{"formula": "cubic GaSb", "case": "+1.5% (110) biaxial strain, out-of-plane dimension fixed", "xc": "LAK", "E(ε) − E(0) [meV/atom]": 5.114, "⟨σ∥⟩ (tension positive) [GPa]": 1.627}
{"formula": "rock-salt BrNa", "sg": "Fm-3m", "xc": "PBE", "Voigt-Reuss-Hill Poisson ratio ν_VRH": 0.257, "longitudinal wave velocity of the polycrystalline aggregate [km s⁻¹]": 3.334, "shear sound speed (polycrystalline) [km s⁻¹]": 1.907, "Debye temperature from elastic constants [K]": 209.0, "experiment": "Poisson's ratio 0.25 (polycrystal, 298 K), longitudinal speed of sound 3.355 km/s (rock salt, 295 K, Hill average of single-crystal elastic constants, ultrasonic pulse), transverse speed of sound 1.912 km/s (NaCl structure, polycrystal, derived from elastic constants and density, VRH average), Debye temperature 225 K (from elastic constants at 4.2 K)"}
{"formula": "CuPt-ordered InAlP2", "sg": "R3m", "xc": "PBEsol", "K0 [GPa]": 76}
{"formula": "wurtzite CdSe", "sg": "P63mc", "xc": "PET-OMAD-S (machine-learned potential)", "remark": "without LO-TO splitting", "highest Γ-point phonon frequency [1/cm]": 184}
{"formula": "B2NP", "sg": "Pmc21", "xc": "PBE", "calculated bandgap [eV]": 1.06}
{"formula": "cuprite (Cu2O)", "case": "+1.5% isotropic strain within the (001) plane", "xc": "PBEsol", "remark": "without LO-TO splitting", "highest Γ-point phonon frequency [1/cm]": 655, "experiment": "unstrained Cu2O (Pn-3m): highest zone-centre phonon 79 meV (Γ4- (Γ15-) mode)"}
{"formula": "palladium zinc fluoride PdZnF6", "sg": "R-3", "xc": "PBEsol", "Hill-averaged shear modulus GH [GPa]": 27.22, "polycrystalline Young's modulus (Hill) [GPa]": 66.38, "single-crystal elastic constant C11 [GPa]": 64.45, "single-crystal elastic constant C12 [GPa]": 7.08, "single-crystal elastic constant C13 [GPa]": 37.84}
{"formula": "titanium tungsten germanide TiWGe", "sg": "R3m", "xc": "r²SCAN", "E_form [eV/atom]": 0.18}
{"formula": "YPt2", "sg": "Fd-3m", "xc": "r²SCAN", "near-Fermi-level density of states (DOS, window half-width ≈ 0.2 eV) [states/eV per atom]": 0.503}
{"formula": "YAuSn intermetallic", "sg": "P63mc", "xc": "PBEsol", "near-Fermi-level density of states (DOS, window half-width ≈ 0.2 eV) [states/eV per atom]": 0.147, "direction-averaged Drude plasma frequency [eV]": 1.851, "in-plane Drude plasma frequency [eV]": 2.062, "c-axis Drude plasma frequency [eV]": 1.333, "(ρλ)_avg over directions [10⁻¹⁶ Ω m²]": 77.07, "basal-plane resistivity scaling figure of merit (ρ0λ) [10⁻¹⁶ Ω m²]": 65.83}
{"formula": "antifluorite Na2Se", "sg": "Fm-3m", "xc": "PBEsol", "calculated lowest direct bandgap [eV]": 1.986}
{"formula": "beta-N3Na", "case": "uniaxially strained by +3% along [0001], zero transverse strain", "xc": "LDA", "electron effective mass m* [m0]": 1.36}
{"formula": "BaRh2 intermetallic", "sg": "Fd-3m", "xc": "PBEsol", "near-Fermi-level density of states (DOS, window half-width ≈ 0.2 eV) [states/eV per atom]": 1.286, "DOS spin polarization near EF [%]": -3.59, "largest atomic spin magnetic moment [μ_B]": 0.046}
{"formula": "gallium aluminum antimonide GaAlSb2", "sg": "P-4m2", "xc": "PBEsol", "unit-cell parameter a [Å]": 4.350, "cell parameter along the c axis [Å]": 6.125, "volumetric mass density [g/cm3]": 4.875, "average nearest-neighbour interatomic distance [Å]": 2.657}
{"formula": "half-Heusler PdSbSc", "case": "pressure: 3 GPa", "xc": "PBEsol", "remark": "without LO-TO splitting", "highest Γ-point phonon frequency [1/cm]": 230}
{"formula": "cubic Rb3Sb", "sg": "Fm-3m", "xc": "HSE06@PBE", "calculated lowest direct bandgap [eV]": 1.361, "experiment": "band gap 1.0 eV (β)"}